Calculated properties

Compound, Space group, Case, Method, Result, measured
monoclinic cobalt diphosphide (CoP₂), P2₁/c, -, HSE06+D3, average volume per atom 12.2 Å3/atom, -
LuNiC2, Amm2, -, r2SCAN+D4, longitudinal velocity of sound 5.92 km/s; transverse sound velocity 3.45 km/s; Debye temperature 502 K, "LuNiC2 (monoclinic CDW superstructure, Cm): Debye temperature = 500 K (single crystal, calorimetric, low temperature specific heat)"
scheelite-type barium tungstate, -, at the r2SCAN geometry, PBEsol-1/2, computed minimum direct band gap 6.19 eV, -
monoclinic lithium trivanadate (LiV₃O₈), P2₁/m, -, B3LYP, a-axis lattice constant 6.867 Å; b 3.560 Å; c-axis lattice parameter 11.893 Å; lattice angle β 104.95 deg, -